Compound	Symmetry	System	measured	Method	Remark	Result
PbFCl-type CaFCl	-	-	-	hybrid DFT (HSE06)	-	computed band gap 7.25 eV
Hf1 O8 Ti3	Immm, #71	(001) biaxial strain, ε = +0.75%	-	GLLB-SC	-	hole mass (harmonic mean over directions) 2.322 m_e
pyrochlore Hg2Ni2OF6	-	-	-	PBE+U	-	energy of formation -1.91 eV per atom
SnGe4SeTe4	R3m	-2.4% biaxial strain in the (0001) plane	-	rVV10	doubtful	mean electron mass 0.22 electron masses
cubic cadmium telluride	-	under 2 GPa	CdTe (F-43m) at ambient pressure: highest zone-centre phonon = 141 cm⁻¹ (Raman scattering)	DFT-PBEsol	without LO-TO splitting	top optical phonon 153 cm⁻¹
MgSc6HfO12	C2	-	-	SevenNet-l3i5 (machine-learned potential)	without LO-TO splitting	top optical phonon 768 cm⁻¹
Al1 C2 Cd1 Ni6	P4/mmm, #123	-	-	MACE-MPA-0 (machine-learned potential)	-	energy of formation -0.11 eV per atom
N3 Ta1 V2	P-6m2, #187	-	-	AM05	doubtful	density of states within about 0.2 eV of the Fermi level 0.118 states/eV per atom
Hf1 O4 W1	Pc, #7	-	-	DFT-PBE	-	shortest distance from Hf to its first shell of neighbours 2.038 Å; longest distance from Hf to its first shell of neighbours 2.562 Å
Cu1 K1 O1	I4/mmm, #139	-	-	PBEsol+U	doubtful	hole mass (harmonic mean over directions) 3.260 m_e
vacancy-ordered double perovskite cesium hexachlorostannate(IV)	-	(001) biaxial strain, ε = -0.75%	unstrained Cs2SnCl6 (vacancy-ordered double perovskite, Fm-3m): band gap = 3.9 eV	PBEsol+D3(BJ)	-	computed band gap 2.53 eV
Mo3 N4 Ta3	P4mm, #99	uniaxially strained by +0.5% along [110]	-	DFT (r2SCAN)	without LO-TO splitting	top optical phonon 615 cm⁻¹
Al3 Ga1 N4	P-43m, #215	(001) biaxial strain, ε = -1%	-	PET-OMAD-S (machine-learned potential)	-	energy relative to the unstrained cell 1.794 meV/atom; mean in-plane stress, positive in tension -2.755 GPa
TiNb2N3	P-3m1	-	-	MACE-MPA-0 (machine-learned potential)	-	volume 10.4 Å³ per atom
Cl1 H1 O1 Ti1	Pmm2, #25	+1.6% biaxial (001) strain at constant perpendicular cell length	-	DFT-PBEsol	-	net moment 0.31 μB per atom
tin (Sn)	Immm, #71	-	-	PW91	doubtful: it includes the strain energy of another functional's geometry	energy relative to the β-tin structure 28.64 meV/atom
In2Ga3Al3N8	Pm	-1% biaxial strain in the (001) plane	-	DFT (r2SCAN)	-	longest distance from Al to its first shell of neighbours 1.929 Å; strain normal to the (001) plane 0.529 %
delta-Pd2Al3	P-3m1, #164	(11-20) biaxial strain, ε = -1.5%	-	DFT-PBEsol	doubtful	energy relative to the unstrained cell 6.186 meV/atom
aluminum oxide chloride (AlOCl)	Pmmn, #59	uniaxially strained by -2% along [100]	-	PBE+D3	-	energy relative to the unstrained cell 3.501 meV/atom; uniaxial stress, positive in tension -3.785 GPa
Ga1 In3 S1 Se3	P3m1, #156	+1% biaxial (0001) strain at constant perpendicular cell length	-	PBE+D3(BJ)	-	computed band gap 0.25 eV
arsenic (As)	-	ultrathin sheet, strained +1% along both in-plane axes	-	DFT-PBEsol	-	energy relative to the unstrained cell 1.945 meV/atom; mean in-plane stress, positive in tension 0.784 N/m
TiPtSe4	P2/m	-	-	PBE+D3(BJ)	doubtful	density of states within about 0.2 eV of the Fermi level 0.273 states/eV per atom
Li7 Se6 Ta1	R3, #146	-	-	LAK	doubtful: it includes the strain energy of another functional's geometry	energy of formation -1.15 eV per atom
Fe1 O8 Si2 Zn3	P21/c, #14	-	-	DFT (r2SCAN)	-	net moment 0.29 μB per atom
Fe3 Si6 Zn1	R-3m, #166	-	-	DFT-PBE	-	lattice constant a 3.753 Å; lattice constant c 34.31 Å
ε-niobium mononitride	-	input structure: variant 1 in space group P63/mmc	NbN (hexagonal): formation enthalpy = -56.8 kcal/mol	MACE-MPA-0 (machine-learned potential)	-	energy of formation -1.00 eV per atom
N7 Ti1 Zr6	R-3m, #166	+1.5% biaxial (0001) strain at constant perpendicular cell length	-	DFT (LDA)	doubtful	energy relative to the unstrained cell 9.686 meV/atom
ilmenite-type MnNiO3	-	uniaxially strained by +3% along [1-100]	-	PW91	not the ground state; doubtful	hole mass (harmonic mean over directions) 1.703 m_e
B1 yttrium monophosphide	-	-	-	MACE-MPA-0 (machine-learned potential)	-	bulk modulus 93 GPa
Al3 In1	Pm-3m, #221	(111) biaxial strain, ε = +0.75%	-	DFT-PBE	-	density of states within about 0.2 eV of the Fermi level 0.467 states/eV per atom; mean Fermi velocity 11.97 10⁵ m/s; energy relative to the unstrained cell 0.699 meV/atom; mean in-plane stress, positive in tension 0.434 GPa
hexagonal tungsten carbide	-	+2.4% shear deformation between [1-100] and [11-20]	-	DFT-PBEsol	without LO-TO splitting	top optical phonon 627 cm⁻¹
Au1 Pd5 Sn2	Amm2, #38	-	-	DFT-PBEsol	-	longest distance from Au to its first shell of neighbours 2.938 Å